MgAg2GeTe4 (C2) | hybrid DFT (HSE06) | volume 32.0 A^3/atom
magnesium titanate (Cmcm) | DFT-PBEsol | volume 9.6 A^3/atom [measured: MgTiO3 (R-3): volume = 10.25 Å³/atom (diffraction)]
NbCuCo (P6_3/mmc) | AM05 | volume 13.1 A^3/atom
Nb2MoWPt2Al10 (Fmm2) | PET-OMat-S (machine-learned potential) | volume 15.6 A^3/atom
6R-tantalum diselenide (R3m), at 4.5 GPa | HSE06+D3(BJ) | volume 18.9 A^3/atom [measured: TaSe2 (P63/mmc) at ambient pressure: volume = 21.67 Å³/atom (diffraction)]
Mn2RuAuSb2 (P-4m2) | DFT (r2SCAN) | volume 20.2 A^3/atom
FePd7 (Fm-3m) | SevenNet-0 (machine-learned potential) | volume 15.1 A^3/atom
BaTa2Sb2O11 (Cm) | DFT (r2SCAN) | volume 16.6 A^3/atom
ScSb2 (P4/nmm) | HSEsol | volume 23.9 A^3/atom
Mn4Pd5 (I4/mmm) | DFT-PBEsol (remark: not the ground state) | volume 14.4 A^3/atom
roquesite (copper indium sulfide) | hybrid DFT (HSE06) | volume 21.5 A^3/atom [measured: volume = 21.20 Å³/atom (diffraction)]
Zr2FeIn3 (P6_3/mmc) | MACE-MPA-0 (machine-learned potential) (remark: not the ground state) | volume 20.3 A^3/atom
KAgCl3 (R-3c) | PET-OMat-S (machine-learned potential) | volume 26.5 A^3/atom
Ta2Nb2VC5 (R3m), -0.75% biaxial strain in the (0001) plane | MACE-MPA-0 (machine-learned potential) | volume 10.8 A^3/atom
TiSi2-type titanium digermanide, +1% biaxial strain in the (010) plane | PET-OMAD-S (machine-learned potential) | volume 15.7 A^3/atom [measured: unstrained TiGe2 (Fddd): volume = 15.97 Å³/atom (diffraction)]
Ga4B3As7 (R3) | MACE-MPA-0 (machine-learned potential) | volume 19.0 A^3/atom
Pt3CuNi4 (Pmm2) | EAM (force field) | volume 12.2 A^3/atom
V3PtB4 (Pmmm), -3% biaxial strain in the (001) plane | DFT-PBEsol | volume 9.1 A^3/atom
PtLi7 (Fm-3m), +1% biaxial strain in the (001) plane | MACE-MPA-0 (machine-learned potential) | volume 15.9 A^3/atom
Lu2GeO2 (I4/mmm) | BEEF-vdW | volume 18.5 A^3/atom
Ti3Cu2Al (P4/mmm) | DFT (r2SCAN) | volume 14.7 A^3/atom
HgAl4As4S (R3m) | PET-OMAD-S (machine-learned potential) | volume 23.2 A^3/atom
Sc3TiP2 (P6_3/mmc), at 6 GPa | DFT-PBEsol | volume 18.3 A^3/atom
Ba5YC6 (C2/m), +0.75% uniaxial strain along [010] | PET-OMAD-S (machine-learned potential) | volume 21.9 A^3/atom